Computed values

[DD-PBE0] Ra2ZnF6 in P-3m1, trigonal, on the lattice of Ba2ZnF6: theoretical direct gap Eg,dir = 10.49 eV
[SOGGA] HfSSe in P21/m, monoclinic: theoretical direct gap Eg,dir = 0.804 eV
[LDA] AsNS2F6 in C2/m, monoclinic, at 1.5 GPa: theoretical direct gap Eg,dir = 2.316 eV
[HSE06] YAlN2 in P3m1, trigonal: theoretical direct gap Eg,dir = 3.612 eV
[PBEsol0+SOC] ordered Cd0.5Zn0.5Se0.5Te0.5 in P3m1, trigonal: theoretical direct gap Eg,dir = 1.260 eV
[GLLB-SC] B4P2AsSb in P-4m2, tetragonal, -3% uniaxial strain along [001]: theoretical direct gap Eg,dir = 0.934 eV
[r²SCAN50] LaCN2I in P21/m, monoclinic: theoretical direct gap Eg,dir = 5.627 eV
[GW (G0W0 from HSE06)] Ga3BP4 in R3m, rhombohedral: theoretical direct gap Eg,dir = 1.837 eV
[HSE06] B4PAsSb2 in R3m, rhombohedral, +1% uniaxial strain along [11-20], other dimensions held: theoretical direct gap Eg,dir = 1.902 eV, elastic strain energy = 1.347 meV per atom, uniaxial normal stress (compression negative) = 2.792 GPa
[evGW0@r²SCAN] ordered MgS0.25Se0.75 in Cm, monoclinic: theoretical direct gap Eg,dir = 4.702 eV
[DD-PBE0] Li2TlAlSe4 in I-4, tetragonal, -1% biaxial strain in the (001) plane: theoretical direct gap Eg,dir = 2.534 eV
[r2SCAN] Mg2Cd2Hg2TeS5 in C2, -1.5% uniaxial strain along [010]: theoretical direct gap Eg,dir = 1.151 eV
[evGW0@r²SCAN] KGeSb in P3m1, trigonal: theoretical direct gap Eg,dir = 0.709 eV
[r²SCAN+rVV10] LaScIn2O6 in R-3, on the lattice of LaAlIn2O6: theoretical direct gap Eg,dir = 3.699 eV
[HSE06] galena (lead(II) sulfide): theoretical direct gap Eg,dir = 0.865 eV [experiment: smallest direct gap = 0.41 eV (rocksalt, 300 K)]
[HSE06] LuLi2GaS4 in I-4, tetragonal: theoretical direct gap Eg,dir = 4.365 eV
[RS-DDH] Li2Se (lithium selenide) in Fdd2, orthorhombic: theoretical direct gap Eg,dir = 4.347 eV
[HSE06] ZrIrBi in F-43m, cubic: theoretical direct gap Eg,dir = 0.929 eV
[r2SCAN] InGa3NP2As in Pmm2, orthorhombic, -1.5% biaxial strain in the (001) plane: theoretical direct gap Eg,dir = 0.214 eV
[DD-r²SCANH] ordered Mg0.5Cd0.25Zn0.25O in R3m, rhombohedral: theoretical direct gap Eg,dir = 3.941 eV
[RS-DDH] NaAg2TlCl6 in R3, rhombohedral: theoretical direct gap Eg,dir = 2.780 eV
[revTPSS] Ca2BeN2 in I4/mmm, tetragonal: theoretical direct gap Eg,dir = 1.016 eV
[HSE06] alpha-cristobalite GeO2 in P41212, +1.5% uniaxial strain along [100]: theoretical direct gap Eg,dir = 5.532 eV [experiment: unstrained GeO2 (rutile, P42/mnm): band gap = 4.68 eV]
[HISS+SOC] Na2CaHfTe4 in P2/m, monoclinic, -1.6% biaxial strain in the (001) plane: theoretical direct gap Eg,dir = 0.780 eV, elastic strain energy = 3.613 meV per atom, avg. in-plane stress (+ = tension) = -1.204 GPa
[HSE06] MgHg3S4 in P3m1, +4.5% shear strain between [1-100] and [0001]: theoretical direct gap Eg,dir = 0.966 eV, elastic strain energy = 2.526 meV per atom, shear stress component = 0.717 GPa
[evGW0@r²SCAN] Ga6AlN7 in I-4m2, tetragonal: theoretical direct gap Eg,dir = 3.397 eV
[HSE06] chalcopyrite BeGeN2, +1.6% biaxial strain in the (100) plane: theoretical direct gap Eg,dir = 4.517 eV [experiment: unstrained BeGeN2 (Pmc21): band gap = 4.9 eV (powder, diffuse reflectance)]
[B3PW91] ordered Mg0.25Zn0.75S in Amm2, orthorhombic: theoretical direct gap Eg,dir = 3.918 eV [experiment: Mg0.25Zn0.75S (alloy, P63mc): band gap = 3.95 eV (film, 300 K, optical transmission)]
[rVV10] 2H-tin(IV) sulfide in P-3m1, trigonal, +2.25% shear strain between [0001] and [11-20]: theoretical direct gap Eg,dir = 1.152 eV [experiment: unstrained SnS2 (CdI2 type (C6), P-3m1): smallest direct gap = 2.88 eV (direct transition, optical absorption)]
[revPBE0] zinc-blende GaN in F-43m, +0.75% uniaxial strain along [111]: theoretical direct gap Eg,dir = 3.669 eV [experiment: unstrained GaN (zincblende, F-43m): band gap = 3.3 eV (0 K)]
[SCAN0] Mg2ZrO4 in Pbam: theoretical direct gap Eg,dir = 6.676 eV
[AM05] ordered Mg0.5Zn0.5O in P-4m2, tetragonal, at 3 GPa: theoretical direct gap Eg,dir = 2.083 eV [experiment: Mg0.5Zn0.5O (alloy, P63mc): band gap = 4.5 eV (film)]